orthorhombic LiGaS2: calculated and measured properties

Volume: calculated: r2SCAN 20.06 Å³/atom; LDA 19.02 Å³/atom; r²SCAN+D3 19.65 Å³/atom; PBE0 20.12 Å³/atom; rVV10 20.37 Å³/atom; BEEF-vdW 20.63 Å³/atom; SCAN 19.94 Å³/atom; HSEsol 19.64 Å³/atom; HSE06 20.15 Å³/atom; MS2 19.93 Å³/atom; PBE 20.57 Å³/atom; PBEsol 20.17 Å³/atom; revPBE+D3 19.2 Å³/atom; rev-vdW-DF2 20.12 Å³/atom | lab: 19.90 Å³/atom (diffraction); 20.01 Å³/atom (diffraction)
Density: calculated: r²SCAN+rVV10 2.95 g/cm³; r²SCANh 2.92 g/cm³; PBEsol 2.898 g/cm³; r²SCAN+D4 2.96 g/cm³; r2SCAN 2.91 g/cm³; PBE 2.84 g/cm³; HSE06 2.9 g/cm³ | lab: 2.94 g/cm³ (calculated X-ray density)
Band gap: calculated: r²SCAN0, on the r²SCAN structure 5.26 eV; PBEsol 2.94 eV; LDA 2.82 eV; revPBE+D3 3.28 eV; WC 3.05 eV; GLLB-SC, on the r²SCAN structure 5.06 eV; mTASK, on the r²SCAN structure 4.93 eV; HSE06@PBE 4.07 eV; HSE06 4.25 eV; PBE 2.94 eV; HSE06+D3 4.43 eV; B3LYP, on the r²SCAN structure 4.54 eV; r2SCAN 3.66 eV; PBE0 4.94 eV | lab: 4.15 eV; 3.93 eV (300 K, optical absorption); 4.02 eV (optical gap, at 80 K, from a Tauc plot of absorption, on a single crystal)
Lattice thermal conductivity at 300 K: calculated: r2SCAN 12 W/(m K); Boltzmann equation in PBEsol 9.54 W/(m K); Slack's formula on r²SCAN's elastic constants 2.5 W/(m K); Boltzmann equation in r²SCAN+rVV10 11.69 W/(m K); Boltzmann equation in r²SCAN 11.96 W/(m K); Boltzmann equation in the hybrid HSE06, by the Boltzmann equation in HSE06 12.04 W/(m K) | lab: 10.06 W/(m K) (thermal conductivity, along c, 296.6 K, laser flash)